Simulation summary

r²SCAN predicts that Hf4O4Ti3Zr (space group No. 8) (+1.6% biaxial (010) strain at constant perpendicular cell length) has a DOS within ~0.4 eV of EF of 0.324 states/eV per atom and a half-trace of the in-plane stress tensor (compression negative) of 6.718 GPa.

r²SCAN gives BaCrF6 (space group R-3m) (no spin) a volume per atom of 13.8 Å^3/atom. When BaCrF6 (R-3m) is measured, the volume is 13.83 Å³/atom (diffraction).

GGA-PBEsol gives Mn4Mo5V (space group No. 123) a volume per atom of 13.1 Å^3/atom.

r²SCAN gives Ni3PdSc4 (space group No. 166) (-3% isotropic strain within the (0001) plane) an a-axis length of 4.377 angstrom, a c of 22.82 angstrom, a density ρ of 6.083 g/cm^3, an average nearest-neighbor distance of 2.686 angstrom, a shortest Ni–neighbor distance in the first coordination shell of 2.680 angstrom and a distance from Ni to its farthest first-shell neighbor of 3.177 angstrom.